[r2SCAN] ScYO4 (Cm), P = 3 GPa: lowest optical phonon frequency at Γ (imaginary shown as negative) = 168.5 cm^-1
[PBEsol] Ba2TlRbBr6 (R3), with the lattice vectors of KTlBa2Br6: lowest optical phonon frequency at Γ (imaginary shown as negative) = 29.17 cm^-1, direction-averaged optical dielectric constant = 3.133, isotropically averaged refractive index n(λ → ∞) = 1.770, optical anisotropy Δn (ne − no) = -0.025
[rVV10] SiP (C2/m), under uniaxial strain of +1.5% in the [010] direction: lowest optical phonon frequency at Γ (imaginary shown as negative) = 95.34 cm^-1
[r2SCAN] chalcopyrite ZnSnP2 (I-42d): lowest optical phonon frequency at Γ (imaginary shown as negative) = 86.20 cm^-1, average κL at 300 K = 37.61 W m⁻¹ K⁻¹, lattice thermal conductivity perpendicular to the c axis at 300 K = 36.99 W m⁻¹ K⁻¹, lattice thermal conductivity κL along c at 300 K = 38.84 W m⁻¹ K⁻¹, mean κ_lat of the monoisotopic crystal at T = 300 K = 43.25 W m⁻¹ K⁻¹; vs experimental value: thermal conductivity 4.2 W/(m K) (polycrystal, 300 K, flash thermal diffusivity)
[PET-OMAD-S+D3(BJ) (machine-learned potential)] HfSnSi2O8 (P2/m): lowest optical phonon frequency at Γ (imaginary shown as negative) = 112.1 cm^-1
[PBEsol] BaCrF6 (R-3m), at 8 GPa: lowest optical phonon frequency at Γ (imaginary shown as negative) = -75.28 cm^-1
[PET-OMat-S (machine-learned potential)] Pt3W2 (I4/mmm), with the lattice vectors of Cr2Pt3: lowest optical phonon frequency at Γ (imaginary shown as negative) = 89.24 cm^-1
[HSE06] Zr3As4 (I-43d): lowest optical phonon frequency at Γ (imaginary shown as negative) = 103.2 cm^-1
[PET-OMAD-S (machine-learned potential)] ordered W0.8Mo0.2 (Fmmm), +2.4% uniaxial deformation along [010], cell otherwise fixed: lowest optical phonon frequency at Γ (imaginary shown as negative) = 71.79 cm^-1
[PBEsol] WSrBa2O6 (Fm-3m): lowest optical phonon frequency at Γ (imaginary shown as negative) = -150.3 cm^-1, direction-averaged optical dielectric constant = 4.504, isotropically averaged refractive index n(λ → ∞) = 2.122, optical anisotropy Δn (ne − no) = 0.000
[PBEsol] SrAl4S7 (C2/c), +1% uniaxial strain along [010]: lowest optical phonon frequency at Γ (imaginary shown as negative) = 25.18 cm^-1, direction-averaged optical dielectric constant = 4.630, isotropically averaged refractive index n(λ → ∞) = 2.152
[PBEsol] ordered NaBa0.5Sr0.5As (P-4m2): lowest optical phonon frequency at Γ (imaginary shown as negative) = 61.65 cm^-1